Computed values

formula	symmetry	system	method	remark	result	observed
NiAs-type molybdenum mononitride	P6₃/mmc	uniaxial [1-100] strain of -4.5%, laterally clamped	PBE	-	lowest optical phonon at the zone centre (negative if imaginary) 151.7 cm⁻¹	-
orthorhombic Fe₃CoNi₈	Pmmm	ε_biax = -1.2% in the (001) plane	PBEsol	-	magnetic moment 1.25 μB/atom	-
SrAl2ZrO6	R32	at 8 GPa	PBEsol	-	calculated band gap 3.61 eV	-
tetragonal InGaAl₂N₄	I-42m	-	PBE+D3(BJ)	-	volume 11.9 Å³/atom	-
hexagonal NbMoAs₂	P-6m2	shear strain of +1.2% between the [1-100] and [11-20] directions	PBE+SOC	-	density of states within about 0.2 eV of the Fermi level 0.716 states/eV per atom	-
B1 lead selenide	-	ε_biax = -0.8% in the (001) plane	PBE	-	hole mass (harmonic mean over directions) 0.123 m_e; energy relative to the unstrained cell 1.615 meV/atom; mean in-plane stress, positive in tension -1.062 GPa	unstrained PbSe (halite, Fm-3m): hole mass = 0.34 m_e
monoclinic GeSi₂	Cm	uniaxially strained by +0.75% along [001]	PBE	-	lattice constant a 14.58 Å; lattice constant b 3.918 Å; lattice constant c 9.447 Å; density 3.300 g/cm³; mean distance to the nearest neighbour 2.392 Å; shortest distance from Si to its first shell of neighbours 2.364 Å	-
monoclinic MgCdZn₂S₄	Pm	-	revPBE+D3(BJ)	-	calculated band gap 2.04 eV	-
3C-silicon carbide	-	-	GW (G0W0 from LDA)	-	calculated smallest direct gap 5.716 eV	smallest direct gap = 6.0 eV (3C, 298 K)
CaH₂O₂	-	nanosheet, -3% in-plane biaxial strain	PET-OMat-S (machine-learned potential)	-	lowest optical phonon at the zone centre (negative if imaginary) 243.9 cm⁻¹	-
HfZrTiGeO8	I-4	-1.5% uniaxial strain along [001]	PET-MAD-S 1.6 (machine-learned potential)	-	volume 10.4 Å³/atom	-
hexagonal FeTaP₂I₂	P-6m2	ε_biax = +0.8% in the (0001) plane	vdW-DF-cx	-	density of states within about 0.2 eV of the Fermi level 0.647 states/eV per atom; spin polarisation near the Fermi level -35.58 %; largest spin moment on one atom 1.283 μB	-
monoclinic GaAl₅P₆	Cm	uniaxially strained by -2.4% along [010]	LDA	-	calculated smallest direct gap 1.477 eV	-
trigonal ordered ReS₁.₅Te₀.₅	P3m1	-	LDA	-	magnetic moment 0.00 μB/atom	-
fluorite-type PtSn₂	Fm-3m	ε_biax = -1.6% in the (001) plane	PBE+SOC	-	density of states within about 0.2 eV of the Fermi level 0.338 states/eV per atom; mean Fermi velocity 8.362 10⁵ m/s	-
Sc7InN8	Cmmm	-	PET-OMAD-S (machine-learned potential)	without LO-TO splitting	highest zone-center phonon 630 cm-1	-
rhombohedral In₂GaAlO₆	R3	ε_biax = -0.8% in the (0001) plane	MACE-MPA-0 (machine-learned potential)	-	energy relative to the unstrained cell 1.695 meV/atom; mean in-plane stress, positive in tension -3.066 GPa	-
hexagonal dicalcium silicate (Ca₂SiO₄)	P6₃mc	-	PBEsol	-	volume 13.7 Å³/atom	Ca2SiO4 (P21/c): volume = 12.33 Å³/atom (diffraction)
rhombohedral LaYLuScO₆	R3	-	r2SCAN	-	calculated band gap 4.42 eV	-
monoclinic InGaPSb	Pm	uniaxially strained by -0.75% along [100]	PBEsol	-	volume 26.7 Å³/atom	-
tetragonal BaPb₂Sn₃O₉	P4/mmm	-	SCAN	-	electron effective mass 0.25 m_e	-
2H-WSSe	-	ε_biax = +1% in the (0001) plane	r2SCAN+D3(BJ)	-	volume 19.5 Å³/atom	-
α-cesium lead iodide	Pm-3m	-	PBEsol	-	formation energy -1.16 eV/atom	CsPbI3 (Pnma): formation enthalpy = -538.9 kJ/mol, or -1.117 eV/atom (solution calorimetry in DMSO)
tetragonal Ba₄HfZrTi₂O₁₂	I4/mmm	ε_biax = +1% in the (001) plane	PET-OMat-S (machine-learned potential)	-	volume 14.2 Å³/atom	-